Formula	Symmetry	System	experiment	Theory	Volume [A^3/atom]
ZnSe	-	-1% biaxial strain in the (110) plane	unstrained ZnSe (F-43m): volume 22.55 Å³/atom (diffraction)	r2SCAN	22.4
SnSr$_{4}$Te$_{5}$	R$\bar{3}$m	-	-	HSE06	36.6
HfSeTe	P3m1	+3% biaxial strain in the (0001) plane	-	r2SCAN+rVV10	29.3
Al$_{2}$InAs$_{2}$Sb	P3m1	-	-	r2SCAN	26.8